First-principles data

Formula	Symmetry	System	expt.	Method	Remark	Result
La2YInN	P4/mmm	-	-	HSEsol	-	near-Fermi-level density of states (DOS, window half-width ≈ 0.4 eV) 0.347 states/eV per atom
cubic Pd2InAl	Fm-3m, no. 225	-	-	r2SCAN	-	unit-cell parameter a 6.336 Å; crystallographic density Dx 9.260 g/cc; average nearest-neighbour interatomic distance 2.744 Å
BaLa3Al8	P3m1	-	-	r²SCAN+SOC	-	V/N 23.2 Å³ per atom
cubic ScNbCr4	F-43m, no. 216	-	-	r2SCAN	-	near-Fermi-level density of states (DOS, window half-width ≈ 0.2 eV) 0.494 states/eV per atom
hexagonal NiCuAl2	P-6m2, no. 187	-	-	SOGGA11	-	V/N 13.8 Å³ per atom
orthorhombic KNaCd2BiAs	Imm2, no. 44	-	-	PBEsol	-	ΔHf -0.31 eV atom⁻¹
Mg2CdZnTe4	Pmm2	-	-	r²SCAN+D3(BJ)-ATM	-	average electronic part of the relative permittivity 6.172; zero-frequency electronic refractive index (directional average) 2.484
cubic WAgNi4	F-43m, no. 216	-	-	EAM (force field)	-	compression modulus 170 GPa
BaYPd2Ga2	P-3m1	-	-	PBEsol	-	V/N 22.6 Å³ per atom
monoclinic Rb2Li3I5	C2/m, no. 12	-	-	PBEsol	-	average electronic part of the relative permittivity 3.398; zero-frequency electronic refractive index (directional average) 1.843
tetragonal Ga4AlN5	I-4m2, no. 119	under an applied pressure of 8 GPa	-	r2SCAN	-	mean κ_lat (T = 300 K) 141.4 W/(m K); κL (⊥ c, 300 K) 162.9 W/(m K); average lattice thermal conductivity of the isotopically pure crystal at 300 K 161.5 W/(m K)
tetragonal W3Al2	P4/mbm, no. 127	lattice parameters set to Ta3Al2 values	-	PBEsol	-	calculated bandgap energy 0.00 eV
Cs2CaCd2S4	C2/m	-2.4% uniaxial strain along [100]	-	HISS+SOC	-	calculated Eg^dir 3.452 eV
rhombohedral Pb5SeTe4	R-3m, no. 166	-	-	PBEsol	-	Voigt–Reuss–Hill shear modulus 27.62 GPa; E_VRH 69.15 GPa; elastic stiffness constant C11 82.04 GPa; elastic stiffness constant C12 21.47 GPa; elastic stiffness constant C13 36.20 GPa
orthorhombic KNa2SbS2Se2	Fmm2, no. 42	-	-	r2SCAN	-	average electronic part of the relative permittivity 4.302; zero-frequency electronic refractive index (directional average) 2.074
trigonal Cd3S2Te	P3m1, no. 156	-	-	r²SCAN-L	-	calculated bandgap energy 0.19 eV
WRuNi2	P4/mmm	-	-	PBEsol	-	calculated bandgap energy 0.00 eV
monoclinic ZnN6	C2, no. 5	+1% strain applied along the [100] axis	-	r2SCAN	without LO-TO splitting	highest phonon wavenumber at q = 0 (without LO–TO splitting) 2234 cm⁻¹
half-Heusler LuNiSb	F-43m	-	a = 6.219 Å (diffraction)	r2SCAN	-	crystallographic density Dx 9.789 g/cc; average nearest-neighbour interatomic distance 2.695 Å; unit-cell parameter a 6.224 Å; average distance from Lu to its 4 nearest neighbors 2.695 Å
monoclinic VPtSSe3	Pm, no. 6	-	-	r²SCAN+D3(BJ)	-	lowest zone-center optical phonon frequency (negative if imaginary) 96.36 cm⁻¹
CaPdH2	R-3m	-	-	rSCAN	-	calculated bandgap energy 0.69 eV
rhombohedral KIrS2	R3m, no. 160	-	-	r²SCAN+D3(BJ)-ATM	-	average electronic part of the relative permittivity 7.729; zero-frequency electronic refractive index (directional average) 2.780
Lu3CuO6	P-1	+1% uniaxial strain along [100]	-	TASK	-	calculated bandgap energy 0.82 eV
trigonal CoNiCuGa2	P3m1, no. 156	-	-	OFR2	-	ΔHf -0.16 eV atom⁻¹